DFT results

Experimentally, SiC (F-43m) has an electron mass of 0.31 m_e (zincblende). 3C-SiC [F-43m] was studied in DFT-LDA, where its effective mass of electrons equals 0.29 m₀.
Measurements on NaNbO3 (R3c) find a volume of 11.93 Å³/atom (84 K, diffraction). Within vdW-DF2, N-phase NaNbO3 is found to have a volume of 13 Å³ per atom.
Within DFT (PBEsol), rhombohedral Zr3Si3N8 [R-3m, #166] (uniaxial strain ε = +0.5% along [11-20]) is found to have a calculated band-gap energy of 0.9 eV.
Within DFT-LDA, cubic Sr2TiMnO6 [Fm-3m, #225] (-1.2% (001) biaxial strain) (remark: doubtful: the cell may not be fully relaxed) is found to have an effective mass of electrons of 0.48 m₀.
tetragonal ordered Ga0.75Al0.25As [I-42m, #121] (+3% uniaxial deformation along [100], cell otherwise fixed) was studied in DFT (PBEsol) (remark: without LO-TO splitting), where its highest Γ-point phonon frequency equals 339 cm-1.
hexagonal close-packed Zr (uniaxial strain ε = +1% along [0001]) was studied in DFT (PBE) (remark: without LO-TO splitting), where its highest Γ-point phonon frequency equals 143 cm-1.
double perovskite Ba2InNbO6 was studied in HSEsol, where its calculated band-gap energy equals 5.2 eV.
monoclinic Hf3SiO8 [P2/m, #10] was studied in hybrid DFT (HSE06), where its calculated band-gap energy equals 4.7 eV.
orthorhombic GaAl2NSb2 [Imm2, #44] was studied in DFT (PBE), where its ρ equals 4.724 g/cm3, its avg. NN distance rNN equals 2.198 Å, its unit-cell edge length a equals 4.014 Å, its unit-cell edge length b equals 12.09 Å, its cell length c equals 5.522 Å and its average distance from the Sb site to its 4 nearest neighbors equals 2.681 Å.
Within PET-OMAD-S (machine-learned potential), ZnCdSe2 [P3m1] is found to have a volume of 25 Å³ per atom.
Within LAK, Y3Al2InN6 [P31m] is found to have a volume of 15 Å³ per atom.
Within PET-OMat-S (machine-learned potential), hexagonal Al2InBi3 [P6/mmm, #191] is found to have a volume of 28 Å³ per atom.
Within DFT-LDA, hexagonal ordered ScGa0.5Al0.5O3 [P-6m2, #187] (pressurized to 12 GPa) is found to have a volumetric strain of -4.887 %.
Pt3PdGeSi3 [Pm] (-0.5% biaxial strain in the (010) plane) was studied in DFT (r2SCAN), where its calculated band-gap energy equals 0.0 eV.
Within rev-vdW-DF2, orthorhombic MoSO6 [Pmn21, #31] (pressurized to 0.5 GPa) is found to have a first-shell Mo bond distance (max.) of 1.864 Å and a volumetric strain of -2.247 %.
trigonal Ga2AlN3 [P3m1, #156] was studied in PET-MAD-S 1.6+D3(BJ) (machine-learned potential), where its volume equals 11 Å³ per atom.
cubic FeRhNi2 [Fm-3m, #225] (constrained to the FeCoNi2 lattice) was studied in DFT (PBE), where its avg. NN distance rNN equals 2.449 Å and its average distance from the Rh site to its 8 nearest neighbors equals 2.449 Å.
cubic RuSi2 [Fm-3m, #225] (constrained to the CoSi2 lattice) was studied in DFT (PBEsol), where its lowest optical phonon frequency at Γ (imaginary shown as negative) equals 392.0 cm-1.
Within r2SCAN+D3(BJ)-ATM, fluorite-type SrCl2 [Fm-3m] (+1% biaxial strain in the (001) plane) (remark: without LO-TO splitting) is found to have a highest Γ-point phonon frequency of 189 cm-1.
Within DFT (r2SCAN), orthorhombic TiF2Cl2 [Cmmm, #65] (-0.5% (010) biaxial strain) (remark: doubtful) is found to have an orientationally averaged effective hole mass (harmonic average) of 1.501 m₀.
Within MACE-MPA-0 (machine-learned potential), tetragonal NaLaBi [I4/mmm, #139] is found to have a volume of 36 Å³ per atom.
Experimentally, unstrained InSe (rhombohedral, R3m) has a density of 5.59 g/cm³. Experimentally, unstrained InSe (γ-3R, R3m) has a = 4, c = 24.946 Å (single crystal). Within PBE+D3(BJ), γ-InSe [R3m] (-0.8% uniaxial strain along [11-20]) is found to have a unit-cell edge length a of 4.036 Å, a cell length c of 24.95 Å, a ρ of 5.513 g/cm3, an avg. NN distance rNN of 2.657 Å, a minimum distance from In to its nearest neighbors of 2.656 Å and a first-shell In bond distance (max.) of 2.793 Å.
Within PET-OMat-S (machine-learned potential), a 2D sheet of CrTe2 is found to have a mean in-plane stiffness (2D Young's modulus) of 23.18 N/m.
Within DFT (PBE), hexagonal ordered Si0.5Ge0.5 [P-6m2, #187] (uniaxial strain ε = +0.8% along [11-20]) is found to have a cell length c of 13.03 Å, a ρ of 3.783 g/cm3, an avg. NN distance rNN of 2.419 Å, a minimum distance from Si to its nearest neighbors of 2.391 Å, a first-shell Si bond distance (max.) of 2.438 Å and a mean ε_trans of -0.139 %.